Computed values

vdW-DF-C09 gives Cd4Mg2S3Se3 (P-3m1) (remark: doubtful) a density of states within about 0.4 eV of the Fermi level of 0.079 states/eV per atom.
DFT (LDA) predicts that the (0001) face of ilmenite-type MgGeO<sub>3</sub> (R-3, No. 148) (4.6 Å slab) has an ionization potential of 5.14 eV.
optB88-vdW gives LaIrIn<sub>5</sub> (P4/mmm, No. 123) a density of states within about 0.4 eV of the Fermi level of 0.374 states/eV per atom.
DFT-PBE predicts that a copper atom occupying a zinc lattice site (4-fold site) in EuZn<sub>2</sub>Ge<sub>2</sub> (P4/nmm, No. 129) (with 12.5% copper) has a density of states within about 0.4 eV of the Fermi level of 0.656 states/eV per atom, a spin polarisation near the Fermi level of 70.79 %, a net spin moment of the cell of 27.11 μB and a largest spin moment on one atom of 6.533 μB.
DFT-PBE predicts that TiSi (Cmmm, No. 65) has a volume of 14.6 Å³ per atom.
PBE0 gives a lead atom occupying an indium lattice site in In<sub>2</sub>S<sub>3</sub> (R-3c, No. 167) (sublattice concentration 1/12) a theoretical widest gap near the Fermi level of 0.386 eV and a theoretical gap between filled and empty levels of 0.000 eV. In the lab, undoped In2S3 (beta, tetragonal, I41/amd) shows a band gap of 2.0 eV (single crystal, optical absorption).
PET-OMat-S (machine-learned potential) predicts that Sm<sub>3</sub>InN (Pm-3m, No. 221) has a formation energy of -0.96 eV per atom.
EAM (force field) predicts that the (110) face of Fe<sub>2</sub>CoNi (Pmmm, No. 47) (8.2 Å slab) has a surface energy of 1.59 J/m².
DFT-PBEsol gives a carbon atom occupying a nitrogen lattice site in TaN (P-3m1, No. 164) (1-in-18 doping, with -1.5% equibiaxial strain parallel to (0001)) a density of states within about 0.4 eV of the Fermi level of 0.220 states/eV per atom.
DFT (LDA) gives GeTe<sub>3</sub>S (Cm, No. 8) (remark: doubtful: it includes the strain energy of another functional's geometry) a formation energy of 0.01 eV per atom.
DFT-PBE predicts that the (001) face of TaSi<sub>2</sub> (I4/mmm, No. 139) (4.1 Å slab) has a density of states at the Fermi level of 0.746 states/eV per atom.
PET-OMat-S (machine-learned potential) predicts that FeNi3B2 (Fmm2) (remark: not the ground state) has a shear modulus (Hill average) of 97.40 GPa, a Young's modulus (Hill average) of 258.1 GPa, a Poisson's ratio (Hill average) of 0.325, a longitudinal speed of sound in a polycrystal of 6.864 km/s, a transverse speed of sound in a polycrystal of 3.497 km/s and an elastic Debye temperature of 564.9 K.